First-principles data

As measured, C6H16Cl2N12O (Cmc21) has a volume of 9.78 Å³/atom (210 K, diffraction).
Task: estimate the r2SCAN+rVV10 result for C6H16Cl2N12O in Cmc21.
Answer: cell volume per atom 9 A^3/atom

Task: estimate the r²SCAN result for Ti2Fe5GaB2 in P4/mbm.
Answer: cell volume per atom 11 A^3/atom

Task: estimate the r²SCAN result for V2W3 in P-1.
Answer: cell volume per atom 15 A^3/atom

Task: estimate the r2SCAN+rVV10 result for La4AsP2Se in P2/m.
Answer: cell volume per atom 28 A^3/atom

Task: estimate the r²SCAN result for LiNd4AuO8 in Cmmm.
Answer: cell volume per atom 14 A^3/atom

Task: estimate the r²SCAN result for Ca2Pt3AgAl4 in P-4m2.
Answer: cell volume per atom 19 A^3/atom

Q: What does r²SCAN give for GaTiV3Se8 in R3m?
A: The cell volume per atom is 21 A^3/atom.

Q: What does r²SCAN give for NaTm(SO4)2 in P21/m?
A: The cell volume per atom is 12 A^3/atom.

Q: What does r²SCAN give for Pd17In4Se4 in I4/m?
A: The cell volume per atom is 17 A^3/atom.

Task: estimate the r²SCAN result for AgZrTiS4 in Imm2.
Answer: cell volume per atom 21 A^3/atom

Task: estimate the r²SCAN result for Zr3GaC in Cmcm.
Answer: cell volume per atom 18 A^3/atom

Q: What does r2SCAN+rVV10 give for C12H32Er2O22 in P-1?
A: The cell volume per atom is 8 A^3/atom.

In experiments on Sc2Te3 (Fddd), the volume is 29.41 Å³/atom (298 K, diffraction).
Q: What does r2SCAN+rVV10 give for Sc2Te3 in Fdd2?
A: The cell volume per atom is 31 A^3/atom.

Q: What does r²SCAN give for Y2Ni3AlSi4 in P-4m2?
A: The cell volume per atom is 15 A^3/atom.

Q: What does r²SCAN give for Rh4IrPt7 in P-3m1?
A: The cell volume per atom is 15 A^3/atom.

Q: What does r²SCAN give for Y3PtIn3Sn2 in P-62m?
A: The cell volume per atom is 24 A^3/atom.

Q: What does r²SCAN give for MgTa3S6 in P6322?
A: The cell volume per atom is 19 A^3/atom.

Q: What does r2SCAN+rVV10 give for HfCl2F2 in P2/c?
A: The cell volume per atom is 22 A^3/atom.

Q: What does r²SCAN give for Ca2RhIrGe4 in Amm2?
A: The cell volume per atom is 19 A^3/atom.

Task: estimate the r²SCAN result for Y2ScMgN in P4/mmm.
Answer: cell volume per atom 22 A^3/atom

Task: estimate the r²SCAN result for La3Pt4Al2 in C2/m.
Answer: cell volume per atom 22 A^3/atom

Task: estimate the r2SCAN+rVV10 result for K3USb3Se8 in R-3m.
Answer: cell volume per atom 31 A^3/atom

Q: What does r2SCAN+rVV10 give for Ag2InSiTe4 in Fmm2?
A: The cell volume per atom is 32 A^3/atom.

Task: estimate the r2SCAN+rVV10 result for Cs3NaSc2Cl9 in P-3m1.
Answer: cell volume per atom 28 A^3/atom